First-principles data

At the mBJ level, indium sesquitelluride (In2Te3) (No. 44) (on the r2SCAN+rVV10 structure) shows a theoretical E_g (direct) of 0.82 eV. As measured, In2Te3 (F-43m) has a smallest direct gap of 1.14 eV (298 K).

According to BEEF-vdW, with its ensemble's spread, plattnerite (plumbic oxide) has a ΔH_f of -0.8 eV atom⁻¹. Measurements on PbO2 (P42/mnm) find a formation enthalpy of -277.4 kJ/mol (plattnerite, 298.15 K).

According to revPBE+D3, B3NO10Pb3 (No. 62) (remark: D3 may have made this false) has a cell length a of 10.436 Å, a b-axis length of 8.092 Å and a cell parameter along the c axis of 11.185 Å. In experiments on B3NO10Pb3 (Pnma), a = 10.348, b = 7.891, c = 11.212 Å (293 K, diffraction, on the paper's own axes).

According to r2SCAN+D4, alpha-antimony sesquioxide has a cell length a of 11.149 Å. As measured, Sb2O3 (Fd-3m) has a = 11.16 Å (D6_1 (cubic), diffraction).

At the B3LYP level, titanium trisulphide (TiS3) (No. 11) (on the r2SCAN+rVV10 structure) (remark: it relaxed far from the starting structure) shows a theoretical E_g of 1.6 eV. In experiments on it, the band gap is 1.3 eV.

According to HSE06, HfInPd2 (No. 225) has a ΔH_f of -0.8 eV atom⁻¹.

According to LAK, KS8Sb5 (No. 7) (remark: it relaxed far from the starting structure) has a ΔH_f of -0.5 eV atom⁻¹.

At the revPBE+D3 level, Ba9SrTi10O30 (P4) shows an atomic volume of 13 Å³ per atom.

At the G0W0 from r2SCAN, plus r2SCAN's shift by spin-orbit coupling level, half-Heusler CdLiP (on the r2SCAN structure) shows a theoretical E_g (direct) of 1.43 eV. In the lab, it shows a band gap of 1.3 eV (half-Heusler).

At the RPBE level, α-MnAs (P63/mmc) shows a ΔH_f of -0.2 eV atom⁻¹. As measured, it has a formation enthalpy of -14 kcal/mol (298 K).

According to r2SCANh, silicon hexaboride (SiB6) (No. 221) (remark: from a calculation that gave no moduli) has a single-crystal elastic constant C11 of 428 GPa, a single-crystal elastic constant C12 of 22.7 GPa, a single-crystal elastic constant C13 of 22.7 GPa, a single-crystal elastic constant C33 of 428 GPa, a single-crystal elastic constant C44 of -14.4 GPa and a single-crystal elastic constant C66 of -14.4 GPa.

According to r2SCANh, yttrium hexaboride (YB6) (No. 221) has a ΔH_f of -0.5 eV atom⁻¹.